Computed values

formula, space group, case, method, remark, result, observed
Na3CuI4, "R-3m, #166", -, MACE-MPA-0 (machine-learned potential), -, atomic volume 31.4 Å³ per atom, -
HfGeSi2O8, "Imm2, #44", (001) in-plane biaxial strain of +1%, PBEsol, -, distance from silicon to the furthest atom in its first coordination sphere 2.031 Å; perpendicular strain ε⊥ along the (001) normal -0.570 %, -
Cr3Tl2Se6O18, "P1, #1", -, PBE+U, -, atomic volume 16.6 Å³ per atom, -
Pb2SnTiO6, "P4/mmm, #123", -, PBEsol, -, hole effective mass mh* harmonically averaged over directions 0.469 m_0, -
ordered Hf0.25Zr0.75Se2, "I-42m, #121", -, PBE, -, formation enthalpy -1.08 eV atom⁻¹, -
FeCo2PtAl8, "P4/mmm, #123", under 4 GPa, PBEsol, -, average DOS within approximately ±0.4 eV of the Fermi level 0.574 states/eV per atom, -
Cr4GaAlC2, "P-6m2, #187", (0001) in-plane biaxial strain of -0.5%, PBE, -, atomic volume 11.0 Å³ per atom, -
w-boron nitride, "P63mc, #186", -, GW (G₀W₀@PBE), -, theoretical band gap Eg 6.72 eV, "BN (hexagonal, P63/mmc): band gap 5.96 eV"
TiCoNi2Al2, Amm2, -, PBE, -, "crystal density 6.084 g/cm³; nearest-neighbor distance averaged over all atoms 2.471 Å; cell parameter a 3.843 Å; b 3.792 Å; lattice constant c 10.42 Å; ⟨dNN⟩ (Ni site, 12-fold coordination) 2.617 Å", -
Sn5SbAs6, "Cm, #8", (100) in-plane biaxial strain of -0.5%, PET-OMAD-S (machine-learned potential), -, ΔE vs. the undeformed cell 0.244 meV/atom; half-trace of the in-plane stress tensor (compression negative) -0.221 GPa, -
RuNiAl2, "P4/mmm, #123", -1.5% [100] uniaxial strain, WC, -, atomic volume 12.6 Å³ per atom, -
lanthanum yttrium oxide (LaYO3), "R-3c, #167", -, PW91, -, atomic volume 15.7 Å³ per atom, -
L12 Au3Li, -, -, r2SCAN, -, incompressibility 115 GPa, -
antifluorite magnesium germanide, -, -, GW (G₀W₀@PBE), -, theoretical lowest direct bandgap 1.760 eV, smallest direct gap 1.64 eV
AsNbSe4, -, "2D form, in the AsNbS4 lattice", RPBE+SOC, -, average DOS within approximately ±0.2 eV of the Fermi level 0.277 states/eV per atom, -
VNb2TaO8, "P2/m, #10", -, PBE, -, magnetization M 0.23 μB/atom, -
wurtzite zinc telluride, "P63mc, #186", -, LDA, -, incompressibility 56 GPa, "ZnTe (zincblende, F-43m): bulk modulus 51 GPa"
ZrPtSi, "F-43m, #216", in the TiPtSi lattice, PBE, -, theoretical lowest direct bandgap 1.956 eV, -
germanium monoselenide (GeSe), -, "2D form, +1.5% uniaxial strain along the shortest lattice vector", PBEsol, -, electron affinity 3.54 eV, -
Ge2CO6, C2, +0.8% biaxial strain in the (001) plane, PBEsol, -, theoretical band gap Eg 3.66 eV, -
ScAuSi, "P-6m2, #187", (0001) in-plane biaxial strain of -1%, r2SCAN, "doubtful: the average over energy may be far from the value at the Fermi level itself, and can even change the other way", average DOS within approximately ±0.2 eV of the Fermi level 0.238 states/eV per atom, -
thallous sulfide (Tl2S), -, 2D form, HSE06@PBE, -, theoretical lowest direct bandgap 2.114 eV, -
MoNbTi2O8, C2/m, -, LDA+U, -, magnetization M 0.21 μB/atom, -
InCr2FeO4Cl4, -, 2D form, r2SCAN+rVV10, not the ground state; doubtful, electron affinity 5.79 eV, -
A15 Cr3Os, -, -, PBEsol+SOC, -, average DOS within approximately ±0.2 eV of the Fermi level 1.393 states/eV per atom, -
FeOCl, -, sheet, AM05, not the ground state, workfunction 6.13 eV, -
Hg6S5Se, P3m1, -, PBEsol, -, formation enthalpy -0.17 eV atom⁻¹, -
MgPbS2, Pmmn, -, PBEsol, without LO-TO splitting, highest phonon wavenumber at q = 0 (without LO–TO splitting) 272 1/cm, -
Si2CGe, "R3m, #160", (0001) in-plane biaxial strain of -1.6%, PBE, -, atomic volume 15.1 Å³ per atom, -
GaAlBSb3, "Cm, #8", -, rev-vdW-DF2, -, average DOS within approximately ±0.4 eV of the Fermi level 0.312 states/eV per atom, -
PtMg2, Fm-3m, -, PBE, -, average DOS within approximately ±0.2 eV of the Fermi level 0.294 states/eV per atom; arithmetic mean of the Voigt and Reuss shear moduli 25.40 GPa; modulus of elasticity (Hill average) 67.87 GPa; elastic modulus C11 109.2 GPa; elastic modulus C12 48.99 GPa; elastic modulus C44 22.66 GPa, -
β-tin(II) selenide, "Cmcm, #63", (010) in-plane biaxial strain of +1.6%, LDA, doubtful, theoretical lowest direct bandgap 0.479 eV, "unstrained SnSe (orthorhombic layered, Pnma): smallest direct gap 1.06 eV (single crystal, 300 K, spectroscopic ellipsometry)"